Within LDA, tetragonal RbNaAu4P2 [I-4, no. 82] is found to have a conduction-band effective mass of 0.34 m0.
Within r2SCAN-L, PtIn2 [Fm-3m] (+2.4% biaxial strain in the (111) plane, other dimensions held) is found to have a density of states within about 0.2 eV of the Fermi energy of 0.410 states/eV per atom, an average Fermi velocity of 10.63 10⁵ m/s, a ΔE vs. the undeformed cell of 14.83 meV/atom and an average in-plane stress (tensile positive) of 4.359 GPa.
InSbO3 [R3m] was studied in PBE0, where its calculated Eg equals 4.90 eV.
In the lab, unstrained Ge (diamond, Fd-3m) shows a highest zone-centre phonon of 300.6 cm⁻¹ (Raman). 4H-Ge (+3.6% biaxial strain in (11-20), no Poisson relaxation) was studied in PET-MAD-S 1.6 (machine-learned potential) (remark: without LO-TO splitting), where its highest phonon wavenumber at q = 0 (without LO–TO splitting) equals 269 cm-1.
AuAlSnS4 [I-4] (on the lattice of AgAlSnS4) was studied in SevenNet-l3i5 (machine-learned potential) (remark: without LO-TO splitting), where its highest phonon wavenumber at q = 0 (without LO–TO splitting) equals 409 cm-1.
Within LDA, tetragonal Li3NbO4 [I4/mmm, no. 139] (under biaxial strain of -1.5% in the (110) plane) is found to have a calculated Eg of 1.02 eV.
rhombohedral CsRbSn2O3 [R-3m, no. 166] (at p = 3 GPa) was studied in SevenNet-l3i5 (machine-learned potential), where its volume per atom equals 23.4 Å³/atom.
cubic AuCuSb [F-43m, no. 216] was studied in rSCAN, where its volume per atom equals 20.6 Å³/atom.
As measured, unstrained Si (Ia-3) has a volume of 18.26 Å³/atom (diffraction). Within GFN1-xTB (tight binding), Si-III (+2.4% [111] uniaxial strain) is found to have a volume per atom of 20.4 Å³/atom.
Within PBEsol, PdPt3Ge4 [Pm] is found to have an isotropic aggregate VP of 4.377 km/s, a transverse elastic wave velocity in the polycrystal of 2.201 km/s and a Debye characteristic temperature from elastic data of 291.1 K.
Within SevenNet-l3i5 (machine-learned potential), monoclinic NbPt2Ni [C2/m, no. 12] is found to have a volume per atom of 14.9 Å³/atom.
monoclinic Zr4S5Se3 [Pm, no. 6] was studied in HSE06, where its calculated Eg equals 1.27 eV.
As measured, unstrained BaBiO3 (C2/m) has a volume of 16.51 Å³/atom (diffraction). monoclinic BaBiO3 [C2/m, no. 12] (under biaxial strain of -2% in the (001) plane) was studied in SevenNet-l3i5 (machine-learned potential), where its volume per atom equals 16.9 Å³/atom.
Within r2SCAN, trigonal V6CO2 [P-31m, no. 162] is found to have a density of states within about 0.2 eV of the Fermi energy of 0.761 states/eV per atom.
Within HSE06, WTaN2 [P3m1] (on the lattice of WMoN2) is found to have a calculated Eg of 0.00 eV.
Within PBEsol, rhombohedral ZrSi3C4 [R3m, no. 160] (using the TiSi3C4 cell parameters) is found to have a calculated direct band gap of 1.071 eV.
Within PBEsol, Li2ScAlO4 [I-42m] is found to have an elastic modulus C33 of 77.48 GPa, an elastic modulus C44 of 67.19 GPa, a Poisson's ratio from the Hill-averaged bulk and shear moduli of 0.305, an isotropic aggregate VP of 7.113 km/s, a transverse elastic wave velocity in the polycrystal of 3.765 km/s and a Debye characteristic temperature from elastic data of 565.0 K.
Within rVV10, tetragonal HfNI [P4/nmm, no. 129] is found to have a softest optical mode frequency at q = 0 (negative if unstable) of -25.21 cm-1.
Within r2SCAN, trigonal SnGe [P-3m1, no. 164] (at p = 2 GPa) is found to have a basal-plane ρλ of 43.83 10⁻¹⁶ Ω m² and a ρ0λ along c of 84.17 10⁻¹⁶ Ω m².
Sr3Ti2ZrO9 [P-3m1] was studied in PBEsol+U, where its average electronic part of the relative permittivity equals 5.374, its static refractive index n(0) averaged over directions equals 2.318 and its signed birefringence (nε − nω) equals 0.000.
orthorhombic Re5Ga [Cmmm, no. 65] (under biaxial strain of +3% in the (100) plane) was studied in HSE06, where its density of states within about 0.2 eV of the Fermi energy equals 0.647 states/eV per atom, its ΔE vs. the undeformed cell equals 31.46 meV/atom and its average in-plane stress (tensile positive) equals 10.41 GPa.
tetragonal Zr3AuZn2 [P4/mmm, no. 123] was studied in r2SCAN, where its softest optical mode frequency at q = 0 (negative if unstable) equals 61.57 cm-1.
Within r2SCANh, Sr2MgBN3 [P4/mmm] is found to have a calculated direct band gap of 1.787 eV.
Within mBEEF, tetragonal NaLiRaSnSe4 [I-4, no. 82] is found to have a conduction-band effective mass of 0.69 m0.
Within r2SCAN, monoclinic Al8P5Sb3 [Pm, no. 6] (under biaxial strain of +2.25% in the (010) plane) is found to have a volume per atom of 24.3 Å³/atom.
Within PBEsol, rhombohedral SrRhCl6 [R-3m, no. 166] is found to have a formation enthalpy of -1.24 eV/atom.
Within LDA, cubic Sr3GaO [Pm-3m, no. 221] is found to have a bulk elastic modulus of 48 GPa.
tetragonal CuAuIn2Te4 [I-4, no. 82] was studied in PBEsol+U (remark: doubtful: it includes the strain energy of another functional's geometry), where its mixing enthalpy with respect to I-42d AuInTe2 and I-42d CuInTe2 equals 1.151 meV/atom.
Within PET-MAD-S 1.6 (machine-learned potential), rhombohedral InGa4P4Sb [R3m, no. 160] is found to have a softest optical mode frequency at q = 0 (negative if unstable) of 37.51 cm-1.
alpha-Zn3V2O8 was studied in r2SCAN+rVV10, where its volume per atom equals 10.9 Å³/atom.
cubic InSnSb [F-43m, no. 216] (using the AgSnSb cell parameters) was studied in HISS+SOC, where its softest optical mode frequency at q = 0 (negative if unstable) equals 111.1 cm-1.
tetragonal ZrTi2Ag [P4/mmm, no. 123] was studied in RPA@r2SCAN, where its formation enthalpy equals 0.03 eV/atom.